Zr3Co3Zn2Hg [Amm2], (001) in-plane biaxial strain of -3% | DFT-r2SCAN (remark: doubtful) | strain energy E_s 17.46 meV atom⁻¹ | mean biaxial stress (tension positive) -5.768 GPa
Fe2Al3Ga [Fd-3m] | DFT-r2SCAN | volume per atom 13.2 Å^3/atom
C5P4 [R3c] | r²SCAN+D3(BJ) (remark: doubtful) | conduction-band effective mass 2.23 m_0
Cr2CdC [Cm], 120-degree spiral spin configuration | DFT-r2SCAN (remark: doubtful) | volume per atom 13.0 Å^3/atom
MoFe4Au [F-43m], (001) in-plane biaxial strain of +1% | TM (remark: doubtful) | average DOS within approximately ±0.2 eV of the Fermi level 0.668 states/eV per atom | spin polarisation in the vicinity of the Fermi level 7.04 % | maximum site-projected spin moment 1.891 μ_B
CoPt2Ni9 [P-3m1], (0001) in-plane biaxial strain of -0.5% | DFT-PBEsol | average DOS within approximately ±0.4 eV of the Fermi level 1.429 states/eV per atom | spin polarisation in the vicinity of the Fermi level -57.92 % | maximum site-projected spin moment 1.875 μ_B | strain energy E_s 0.860 meV atom⁻¹ | mean biaxial stress (tension positive) -2.474 GPa
W2N3 [P63/mmc], +3.6% uniaxial strain along [0001] | rVV10 | average DOS within approximately ±0.2 eV of the Fermi level 0.407 states/eV per atom | strain energy E_s 3.907 meV atom⁻¹ | axial stress under uniaxial loading (tensile positive) 2.575 GPa
C26H12S8 [P-1], under 1 GPa pressure | r²SCAN+D3(BJ) (remark: doubtful) | conduction-band effective mass 2.14 m_0
HgS (mercury(II) sulfide) [Pm-3m] | DFT-r2SCAN | volume per atom 20.4 Å^3/atom [experiment: HgS (F-43m): volume = 25.05 Å³/atom (diffraction)]
Ca2ZrPt7P3 [I-4m2] | SevenNet-l3i5 (machine-learned potential) | elastic modulus C44 30.63 GPa | ν (Hill average) 0.403 | v_L (polycrystal) 4.015 km s⁻¹ | polycrystalline transverse sound velocity 1.619 km s⁻¹ | θ_D from the mean sound velocity 209.8 K
PbClI [Pnma] | DFT (LDA) (remark: doubtful: it includes the strain energy of another functional's geometry) | formation energy -1.15 eV per atom
Li5PS4Cl2 [Amm2], -1.5% uniaxial strain along [010] | DFT (LDA) | calculated lowest direct bandgap 2.575 eV